[PET-OMAD-S (machine-learned potential)] Cs2Cd2Cl3I3 (space group P-4m2): lowest optical phonon frequency at Γ (imaginary shown as negative) = -57.23 cm⁻¹
[optB88-vdW] Hf3Pt (space group P63/mmc), at 5 GPa: density of states within about 0.2 eV of the Fermi energy = 1.008 states/eV per atom
[DFT-PBEsol] rock-salt LaSe (space group Fm-3m): bulk modulus K = 78 GPa; vs observed: bulk modulus = 74 GPa (powder, synchrotron X-ray diffraction in a diamond anvil cell)
[PBE+D3(BJ)] MgSn5O6 (space group P4mm), +2.4% biaxial strain parallel to (001), zero out-of-plane strain: orientationally averaged effective hole mass (harmonic average) = 1.654 m0, mean in-plane stress (negative in compression) = 3.940 GPa
[HSEsol] HfSi2O6 (space group C222): calculated smallest direct gap = 6.819 eV
[r²SCAN+rVV10] pilsenite (Bi4Te3) (space group R-3m): lattice constant a = 4.448 Å, unit-cell edge length c = 42.73 Å, mass density = 8.292 g cm⁻³, mean nearest-neighbour (NN) spacing = 3.094 Å; vs observed: a = 4.43, c = 41.87 Å (laitakarite type), density = 8.45 g/cm³ (pilsenite)
[PBE+D3(BJ)] ZrSn4S10 (space group P-3m1), (0001) in-plane biaxial strain of +1.6%: out-of-plane strain normal to (0001) = -1.299 %
[HSE03] ZrSiC2 (space group P63mc): calculated bandgap energy = 1.1 eV